{"compound": "(110)-oriented Zr2MoRh surface", "space_group": "Fm-3m", "system": "6.9 Å thick film", "method": "PBEsol", "D(E) averaged from about 0.2 eV below to about 0.2 eV above E_F [states/eV per atom]": 1.190}
{"compound": "Nb7Mo5", "space_group": "Cmmm", "system": "neutral Mo vacancy (next to 8 Nb), 24-atom cell, Mo-rich", "method": "PBEsol", "defect formation energy [eV]": 3.19}
{"compound": "columbium carbide", "space_group": "P6_3/mmc", "system": "vanadium replacing Nb (site 1 of 2), substitution level 1/24", "method": "optPBE-vdW", "D(E) averaged from about 0.4 eV below to about 0.4 eV above E_F [states/eV per atom]": 0.404}
{"compound": "CsSiTe3", "space_group": "Cc", "system": "I replacing Te (site 2 of 6), substitution level 1/24", "method": "PBEsol", "ΔE_sub [eV]": 0.11}
{"compound": "K2AuP", "space_group": "Cmcm", "system": "Se replacing P, substitution level 1/8", "method": "r²SCAN", "remark": "doubtful", "total magnetic moment per cell [μ_B]": 0.123, "largest on-site spin moment [μ_B]": 0.005}
{"compound": "TiNb4C4", "space_group": "I4/m", "method": "r²SCAN", "a-axis lattice constant [Å]": 7.019, "c lattice constant [Å]": 4.483, "crystallographic density D_x [g/cm3]": 7.029, "⟨d_NN⟩ [Å]": 2.094, "shortest interatomic distance [Å]": 2.083}
{"compound": "(11-20)-oriented Pb4SSe2Te surface", "space_group": "R3m", "system": "4.3 Å thick film", "method": "HSE03", "computed VBM–CBM gap [eV]": 1.96}
{"compound": "(101)-oriented LaNi4Ge2 surface", "space_group": "I4/mcm", "system": "7.8 Å thick film", "method": "r²SCAN", "⟨d_NN⟩ [Å]": 2.406, "film thickness (nucleus to nucleus) [Å]": 6.985, "shortest interatomic distance [Å]": 2.306}
{"compound": "VNCl4", "space_group": "P-1", "system": "neutral N vacancy, 36-atom supercell", "method": "r2SCAN+D3(BJ)", "total magnetic moment per cell [μ_B]": 1, "largest on-site spin moment [μ_B]": 0.969}
{"compound": "(11-20)-oriented LiBaInCl6 surface", "space_group": "P312", "system": "13.1 Å thick film", "method": "BEEF-vdW", "CBM depth below vacuum [eV]": 4.39}
{"compound": "Ta7Nb7V7C13P", "space_group": "R3", "method": "PBEsol+DMFT", "highest long-lived on-site d-electron moment in the paramagnetic (PM) phase [μ_B]": 0.223, "largest instantaneous d-electron local moment [μ_B]": 1.772}
{"compound": "TiSnSSe3", "space_group": "Cm", "method": "optB88-vdW", "computed VBM–CBM gap [eV]": 0.00}
{"compound": "(100)-oriented Ga3N2P surface", "space_group": "Imm2", "system": "5.1 Å thick film", "method": "r2SCAN+D3(BJ)", "computed VBM–CBM gap [eV]": 1.44}
{"compound": "TaCo2In", "space_group": "Fm-3m", "method": "LDA", "D(E) averaged from about 0.4 eV below to about 0.4 eV above E_F [states/eV per atom]": 0.778, "degree of spin polarisation around E_F [%]": -13.07, "largest on-site spin moment [μ_B]": 0.813}
{"compound": "AlB4N5", "space_group": "I-4", "system": "neutral interstitial O, vs. pure elements, 30 atoms/cell", "method": "LDA", "remark": "doubtful: it includes the strain energy of another functional's geometry", "defect formation energy [eV]": 2.62}
{"compound": "MgCd4S5", "space_group": "I-4m2", "system": "(100) surface, 6.2 Å film", "method": "PBEsol", "E_surf [J m⁻²]": 0.50}
{"compound": "TaW3Se5Te3", "space_group": "Pm", "method": "r2SCAN+rVV10", "D(E) averaged from about 0.4 eV below to about 0.4 eV above E_F [states/eV per atom]": 0.273}
{"compound": "Nb3Ir", "space_group": "Pm-3n", "system": "Pt substituting for Ir, 1 in 8", "method": "r²SCAN", "a-axis lattice constant [Å]": 5.152, "avg. dopant–NN distance (12 neighbors) [Å]": 2.898, "relative change in mean atomic volume [%]": 0.164}
{"compound": "MoWPd2Pt2", "space_group": "Pmm2", "method": "LDA", "computed VBM–CBM gap [eV]": 0.00}
{"compound": "(001)-oriented MgYSc surface", "space_group": "P4/nmm", "system": "13.8 Å thick film", "method": "WC", "workfunction [eV]": 2.07}
{"compound": "orthorhombic magnesium germanium nitride", "system": "B replacing Ge, substitution level 1/8", "method": "PBEsol", "remark": "doubtful: the cell isn't fully relaxed", "total magnetic moment per cell [μ_B]": 1, "largest on-site spin moment [μ_B]": 0.221}
{"compound": "VTaGe", "space_group": "P-62m", "method": "PBEsol", "D(E) averaged from about 0.4 eV below to about 0.4 eV above E_F [states/eV per atom]": 0.751, "degree of spin polarisation around E_F [%]": -14.46, "largest on-site spin moment [μ_B]": 0.919}
{"compound": "C3A", "space_group": "I4/mmm", "method": "rigid-ion Morse (force field)", "lowest Γ-point phonon frequency excluding acoustic modes (imaginary reported as negative) [cm^-1]": 112.2}
{"compound": "(001)-oriented Sr3Pd2As3 surface", "space_group": "Cmcm", "system": "7.9 Å thick film", "method": "r²SCAN", "workfunction [eV]": 4.12}
{"compound": "Cr2C", "space_group": "R-3m", "system": "(11-20) surface, 4.1 Å film", "method": "HSE03", "D(E) averaged from about 0.2 eV below to about 0.2 eV above E_F [states/eV per atom]": 0.744}
{"compound": "TaVO5", "space_group": "Pnma", "method": "B3LYP", "computed largest energy gap near the Fermi level [eV]": 3.876, "computed energy separation between the highest filled and lowest empty states [eV]": 3.876}
{"compound": "Mg2CuPt11Ga2", "space_group": "Cm", "system": "closely spaced dopants", "method": "PBEsol", "D(E) averaged from about 0.4 eV below to about 0.4 eV above E_F [states/eV per atom]": 0.637, "E(pair) − E(isolated defects) [eV]": -0.187}
{"compound": "(100)-oriented CuFeSb surface", "space_group": "P4/nmm", "system": "5.8 Å thick film", "method": "HSE06", "remark": "doubtful: it includes the strain energy of another functional's geometry", "E_surf [J m⁻²]": 1.02}
{"compound": "Pd3In", "space_group": "Pm-3m", "method": "rev-vdW-DF2", "D(E) averaged from about 0.4 eV below to about 0.4 eV above E_F [states/eV per atom]": 0.753}
{"compound": "enargite-type copper selenophosphate", "system": "Te replacing P, substitution level 1/4", "method": "r²SCAN", "computed largest energy gap near the Fermi level [eV]": 0.367, "computed energy separation between the highest filled and lowest empty states [eV]": 0.000, "experiment": "undoped Cu3PSe4 (Pmn21): band gap 1.35 eV (optical band gap)"}
{"compound": "InSb5Te9", "space_group": "P1", "system": "neutral interstitial Sb, vs. pure elements, 30 atoms/cell", "method": "PET-OMat-S+D3(BJ) (machine-learned potential)", "defect formation energy [eV]": 1.73}
{"compound": "FeOs2RuAl8", "space_group": "Pm", "method": "LDA", "D(E) averaged from about 0.4 eV below to about 0.4 eV above E_F [states/eV per atom]": 0.398, "degree of spin polarisation around E_F [%]": 5.22, "largest on-site spin moment [μ_B]": 0.358}